Calculated properties

Calculations on Cs4Au2PAs [Amm2] with PET-OMat-S+D3(BJ) (machine-learned potential) yield a volume of 35 Å³/atom.
Calculations on tetragonal Co₂Ag [I4/mcm] with PBEsol yield a volume of 14 Å³/atom.
Calculations on orthorhombic TlVF₈ [Amm2] with HSE06 yield a volume of 14 Å³/atom.
Calculations on monoclinic ordered InSe₀.₅S₀.₅ [Cm] with PET-OMat-S+D3(BJ) (machine-learned potential) (remark: doubtful: it relaxed to a cell whose proportions differ from the given one's by over 8%) yield a volume of 24 Å³/atom.
As measured, unstrained Co2B (I4/mcm) has a volume of 8.85 Å³/atom (diffraction). With HSE12s, we obtain for tetragonal Co₂B [I4/mcm] (-0.5% uniaxial strain along [110]) (remark: doubtful: it relaxed to a cell whose proportions differ from the given one's by over 8%) a volume of 10 Å³/atom.
Calculations on Y2SiCrO8 [I-4] with r2SCAN yield a volume of 11 Å³/atom.
With PBEsol, we obtain for SmTeF [P4/nmm] a volume of 21 Å³/atom.
When NaScO2 (R-3m) is measured, the volume is 11.77 Å³/atom (diffraction). With HSE06, we obtain for O3-NaScO₂ a volume of 12 Å³/atom.
Measurements on unstrained BTe3O3F15 (P63/m) find a volume of 15.40 Å³/atom (diffraction). Calculations on hexagonal BTe₃O₃F₁₅ [P6₃/m] (+3% biaxial strain in the (0001) plane) with PET-OMAD-S+D3(BJ) (machine-learned potential) yield a volume of 16 Å³/atom.
Calculations on Mn3NiSi4 [R3] with SevenNet-0 (machine-learned potential) yield a volume of 11 Å³/atom.
Calculations on monoclinic Ru₄PtNi [Cm] (Cm order with 50% unlike pairs) with MACE-MPA-0 (machine-learned potential) yield a volume of 14 Å³/atom.
When C20H8S2 (P21/c) is measured, the volume is 10.75 Å³/atom (173 K, diffraction). With PET-OMAD-S+D3(BJ) (machine-learned potential), we obtain for monoclinic C₂₀H₈S₂ [P2₁/c] a volume of 10 Å³/atom.
With MACE-MPA-0 (machine-learned potential), we obtain for orthorhombic MoSb₂ [Pnnm] a volume of 24 Å³/atom.
Calculations on tetragonal BiInOS₂ [P4/nmm] with rev-vdW-DF2 yield a volume of 20 Å³/atom.
With SevenNet-0 (machine-learned potential), we obtain for monoclinic Ga₄As₃F₃ [Cm] a volume of 20 Å³/atom.
Calculations on monoclinic C₈H₆Te₂ [P2₁/c] with r²SCAN+D3(BJ) yield a volume of 13 Å³/atom.
With r²SCAN+SOC, we obtain for orthorhombic ScTa₅ [Cmmm] (at 1 GPa) a volume of 19 Å³/atom.
Calculations on monoclinic ordered KAl₀.₅In₀.₅Sb [Cm] with LAK yield a volume of 36 Å³/atom.
With PBEsol, we obtain for trigonal IrCoCu₂Al₆ [P3̄m1] (P-3m1 order with 33% unlike pairs) a volume of 15 Å³/atom.
With r2SCAN, we obtain for hexagonal Sc₃IrCu₂Al₃ [P6̄2m] a volume of 17 Å³/atom.
Experiment gives unstrained Al (Fm-3m) a volume of 16.41 Å³/atom (diffraction). Calculations on dhcp Al (+1.5% biaxial strain in the (0001) plane) with EAM (force field) yield a volume of 17 Å³/atom.
When unstrained VSi2 (P6422) is measured, the volume is 12.82 Å³/atom (diffraction). With PET-OMat-S (machine-learned potential), we obtain for C40 VSi2 [P6222] (-1% uniaxial strain along [0001]) a volume of 13 Å³/atom.
With HSE06, we obtain for tetragonal Rh₄NiAl₅ [P4/mmm] a volume of 13 Å³/atom.
Calculations on monoclinic ordered KSnAs₀.₅Sb₀.₂₅P₀.₂₅ [Cm] with PET-OMat-S (machine-learned potential) yield a volume of 33 Å³/atom.
With PBEsol, we obtain for rhombohedral TiNb₃Co₇Cu [R3m] (-4.5% uniaxial strain along [11-20]) a volume of 12 Å³/atom.
With PET-MAD-S 1.6 (machine-learned potential), we obtain for orthorhombic Ti₃Sn (-1.5% biaxial strain in the (001) plane) a volume of 18 Å³/atom.
Measurements on C12H8AgN5O3 (C2) find a volume of 11.46 Å³/atom (293 K, diffraction). Calculations on monoclinic C₁₂H₈AgN₅O₃ [C2] with r²SCAN+D3(BJ)-ATM yield a volume of 11 Å³/atom.
With PBEsol, we obtain for tetragonal Pt₅Ni [P4/mmm] (spins alternating (110) planes) a volume of 14 Å³/atom.
With PET-OMat-S (machine-learned potential), we obtain for Ce2Se2BrCl [P-4m2] (+2% uniaxial strain along [001]) a volume of 26 Å³/atom.
Calculations on monoclinic FeNb₂S₆ [Cm] (Cm order with 67% unlike pairs) with r²SCAN+rVV10 yield a volume of 18 Å³/atom.
Calculations on tetragonal BeAg₂GeS₄ [I4̄2m] with PET-MAD-S 1.6 (machine-learned potential) yield a volume of 20 Å³/atom.
With PBEsol, we obtain for orthorhombic In₃GaAl₂Sb₆ [C222] a volume of 32 Å³/atom.